DFT (PBEsol) predicts that Cr6InSi in Pm-3 (-2% biaxial strain in the (001) plane) has an average volume per atom of 11.9 Å³/atom.

r2SCAN meta-GGA gives tetragonal Hf2Si2V in P4/mbm, tetragonal an average volume per atom of 16.3 Å³/atom.

Stillinger-Weber (force field) gives trigonal ordered Hg0.375Zn0.625S0.625Se0.375 in P3m1, trigonal (+0.5% isotropic strain within the (0001) plane) an average volume per atom of 22.9 Å³/atom.

vdW-DF2 gives cubic AlBa2NbO6 in Fm-3m, cubic an average volume per atom of 13.6 Å³/atom.

r2SCAN+D3(BJ)-ATM predicts that cubic CuPtScSn in F-43m, cubic has an average volume per atom of 16.8 Å³/atom.

DFT (PBEsol) predicts that hexagonal CuLaS2 in P63/mmc, hexagonal has an average volume per atom of 28.7 Å³/atom. When CuLaS2 (P21/c) is measured, the volume is 20.70 Å³/atom (diffraction).

HSE06 hybrid DFT gives monoclinic Ag4Pt4ScY3 in Cm, monoclinic (+1.2% [100] uniaxial strain) an average volume per atom of 20.0 Å³/atom.

MACE-MPA-0 (machine-learned potential) gives tetragonal CuHf5Mn4 in P4/mmm, tetragonal an average volume per atom of 16.2 Å³/atom.

SevenNet-l3i5 (machine-learned potential) predicts that monoclinic Co3Hf2Ni4 in C2/m, monoclinic has an average volume per atom of 12.8 Å³/atom.

r2SCAN+D3(BJ) gives triclinic C28H15N5 in P-1, triclinic (under 1 GPa) an average volume per atom of 9.4 Å³/atom. Measurements on C28H15N5 (P-1) at ambient pressure find a volume of 10.91 Å³/atom (293 K, diffraction).

DFT (PBEsol) gives trigonal BCaO5Sb in P3121, trigonal an average volume per atom of 12.6 Å³/atom.

DFT (PBEsol) gives tetragonal BeCuSe2 in I-42d, tetragonal an average volume per atom of 18.3 Å³/atom.

r2SCAN meta-GGA predicts that trigonal Al4As3Ga2N3 in P3m1, trigonal has an average volume per atom of 16.1 Å³/atom.

DFT (PBEsol) gives TbPtC2 in Amm2 an average volume per atom of 13.6 Å³/atom.

r2SCAN meta-GGA gives monoclinic As2Ba2CaCd2MgN2 in Cm, monoclinic an average volume per atom of 22.1 Å³/atom.

r2SCAN meta-GGA gives Sr2RuCuZn6 in C2/m (+2% biaxial strain in the (001) plane) an average volume per atom of 20.8 Å³/atom.

r2SCAN meta-GGA predicts that tetragonal Hg2S7Zn5 in I-4m2, tetragonal (-1% isotropic strain within the (001) plane) has an average volume per atom of 21.1 Å³/atom.

PBEsol+D3 gives triclinic CF5NS2 in P-1, triclinic (under 3 GPa) an average volume per atom of 11.8 Å³/atom. As measured, CF5NS2 (P-1) at ambient pressure has a volume of 15.72 Å³/atom (diffraction).

rev-vdW-DF2 predicts that trigonal PtS4W in P-3m1, trigonal has an average volume per atom of 18.5 Å³/atom.

MACE-MPA-0 (machine-learned potential) predicts that tetragonal FeIrSc2 in P4/mmm, tetragonal has an average volume per atom of 16.2 Å³/atom.

r2SCAN meta-GGA gives monoclinic ordered Zn4Al0.5Ga0.5 in C2/m, monoclinic (-0.5% isotropic strain within the (001) plane) an average volume per atom of 14.7 Å³/atom.

PET-OMat-S (machine-learned potential) gives tetragonal Al4Co5Ta in P4/mmm, tetragonal (under 12 GPa) an average volume per atom of 11.4 Å³/atom.

DFT (PBEsol) predicts that rhombohedral F8Li6Sr in R-3, rhombohedral has an average volume per atom of 10.6 Å³/atom.

DFT (PBEsol) gives trigonal Cr4Mo3Nb2 in P-3m1, trigonal an average volume per atom of 14.0 Å³/atom.